r2SCAN+rVV10 gives K2TiF6 in P-3m1, no. 164 (remark: without LO-TO splitting) a highest Γ-point phonon frequency of 610 cm⁻¹. In experiments on it, the highest zone-centre phonon is 614 cm⁻¹ (trigonal, powder, Raman and INS).
PBEsol predicts that KTaF6 in Fm-3m, no. 225 (remark: without LO-TO splitting) has a highest Γ-point phonon frequency of 683 cm⁻¹.
HSE06 predicts that K2SeO3 in P-3, no. 147 (remark: without LO-TO splitting) has a highest Γ-point phonon frequency of 847 cm⁻¹.
HSE06 predicts that beta-K2CO3 (remark: without LO-TO splitting) has a highest Γ-point phonon frequency of 1461 cm⁻¹.